Computed values

1. MoN15Ti11Zr3 (space group Cm, no. 8): r2SCAN unit-cell edge length a 10.12 Å, b 9.170 Å, cell length c 7.484 Å
2. CoNi (space group Pmmn, no. 59): PBEsol unit-cell edge length a 2.453 Å, b 3.963 Å, cell length c 4.273 Å, ρ 9.404 g/cm^3, mean nearest-neighbor separation 2.437 Å, shortest nearest-neighbor distance 2.436 Å
3. ordered AlAs0.5Sb0.25P0.25 (space group R3m, no. 160): LDA unit-cell edge length a 4.038 Å, cell length c 39.68 Å
4. ordered Ba0.5Sr0.5TaO3 (space group P4/mmm, no. 123), N(O) (site 1 of 3), with 16.7% nitrogen: PBE unit-cell edge length a 4.095 Å, cell length c 8.199 Å, mean dopant–neighbour distance over the 2 closest atoms 2.022 Å, relative change in volume per atom -0.009 %
5. t-HfO2: r2SCAN unit-cell edge length a 3.561 Å, cell length c 5.173 Å
6. AlAs (space group Cmc21), Sn substituting for Al, under -1% of biaxial strain in the (10-10) plane, 1 in 16: PBEsol unit-cell edge length a 3.971 Å, b 7.080 Å, cell length c 6.527 Å, mean dopant–neighbour distance over the 4 closest atoms 2.658 Å, relative change in volume per atom 1.321 %
7. NbO4Ti, (100) surface slab, film thickness ca. 13 Å, Miller indices {110} referred to the underlying tetragonal lattice: PBEsol unit-cell edge length a 2.952 Å, b 6.759 Å, mean nearest-neighbor separation 1.906 Å, vertical height h between the lowest and highest atoms 12.78 Å
8. ordered InP0.5Sb0.5 (space group P3m1, no. 156): PBE unit-cell edge length a 4.440 Å, cell length c 7.330 Å, ρ 5.074 g/cm^3, mean nearest-neighbor separation 2.661 Å, shortest nearest-neighbor distance 2.589 Å
9. theta-TaN (space group P-6m2), S substituting for N, 1 in 18: r2SCAN unit-cell edge length a 2.960 Å, cell length c 2.906 Å, mean dopant–neighbour distance over the 6 closest atoms 2.339 Å, relative change in volume per atom 2.381 %
10. BaFe2Al9 (space group P6/mmm): PBEsol unit-cell edge length a 7.953 Å, cell length c 3.917 Å [experiment: a = 8.013, c = 3.934 Å (single crystal, 295 K, single-crystal XRD)]
11. MoSeTe (space group P63mc): rVV10 unit-cell edge length a 3.477 Å, cell length c 13.63 Å, ρ 7.038 g/cm^3, mean nearest-neighbor separation 2.642 Å, mean interlayer distance 6.817 Å
12. α-Cl3Ti (space group R-3, no. 148): rev-vdW-DF2 unit-cell edge length a 5.950 Å, cell length c 17.43 Å, ρ 2.874 g/cm^3, mean nearest-neighbor separation 2.412 Å, mean interlayer distance 5.811 Å [experiment: a = 6.12, c = 17.5 Å (α, 298 K), density 2.71 g/cm³ (α, X-ray diffraction)]
13. Mg2O3Zn (space group I4/mmm, no. 139), +1.6% biaxial strain in the (001) plane: PBEsol unit-cell edge length a 3.044 Å, cell length c 12.52 Å
14. ordered In0.5Al0.5P0.75As0.25 (space group Amm2, no. 38): PBE unit-cell edge length a 4.090 Å, b 8.152 Å, cell length c 11.58 Å
15. CuInO2 (space group R3m, no. 160): PBEsol unit-cell edge length a 3.426 Å, cell length c 15.88 Å, ρ 6.491 g/cm^3, mean nearest-neighbor separation 2.049 Å, shortest nearest-neighbor distance 1.991 Å
16. MoS8VW2 (space group Pmm2, no. 25): PBE+D3(BJ) unit-cell edge length a 3.151 Å, b 11.90 Å, cell length c 5.461 Å